Crystal	Space group	Case	Method	Remark	Result	experiment
ScPd6Sn2	P-62m, No. 189	-	r2SCAN+rVV10	-	cell volume per atom 16.5 A^3/atom	-
BaCdSeTe	R3m	-	PBEsol	-	cell volume per atom 31.0 A^3/atom	-
C18H10Cl2O2S2	P-1, No. 2	under uniaxial strain of -0.75% in the [100] direction	rVV10	-	cell volume per atom 10.9 A^3/atom	unstrained C18H10Cl2O2S2 (P-1): volume = 11.20 Å³/atom (130 K, diffraction)
HfSn5N8	R-3m, No. 166	-	PET-OMat-S (machine-learned potential)	-	polycrystalline shear modulus in the Voigt-Reuss-Hill approximation 96.40 GPa; E_Hill 241.1 GPa; elastic stiffness constant C11 310.7 GPa; elastic stiffness constant C12 98.18 GPa; elastic stiffness constant C13 82.27 GPa; elastic stiffness constant C33 301.8 GPa	-
KLiTeBr4Cl2	C2, No. 5	-	vdW-DF-cx	doubtful	orientationally averaged effective hole mass (harmonic average) 4.153 m_e	-
LaAuO2	Pnnm	+1% biaxial strain in the (010) plane	PBEsol	-	energy relative to the unstrained structure 1.619 meV per atom; mean in-plane stress (negative in compression) 1.602 GPa	-
NbRu6Si5	Cmmm	-	PBEsol	-	Debye temperature ΘD from the average sound velocity 472.3 K	-
CoPd4In	Cmmm, No. 65	cell parameters taken from AuPd4In	r²SCAN	-	mean nearest-neighbor separation 2.742 Å; avg. NN distance at the Co site (12 neighbors) 2.813 Å	-
C22H17N	C2, No. 5	under 3 GPa	LDA	-	calculated band gap 2.69 eV	-
V4MnRu	P4/mmm	-	mTASK	-	density of states within about 0.2 eV of the Fermi energy 0.542 states/eV per atom	-
MnCo2Al	Fm-3m, No. 225	-	r²SCAN	-	net spin moment 1.02 Bohr magnetons per atom	saturation moment per atom = 1 μB
CuAgP2O4	P1	-	MACE-MPA-0 (machine-learned potential)	-	E_f -1.35 eV atom⁻¹	-
Co3Cu3Sn2	Amm2, No. 38	-	vdW-DF2	-	net spin moment 0.25 Bohr magnetons per atom	-
Ru3GaGe2	P6_3/mmc, No. 194	-	PBEsol	-	E_f 0.02 eV atom⁻¹	-
GeSi4C5	P3m1	on the lattice of SnSi4C5	HSE12	-	calculated band gap 2.84 eV	-
ZnSbAs	P3m1, No. 156	(0001) plane strained biaxially by -4.5%	PBEsol	-	cell volume per atom 20.1 A^3/atom	-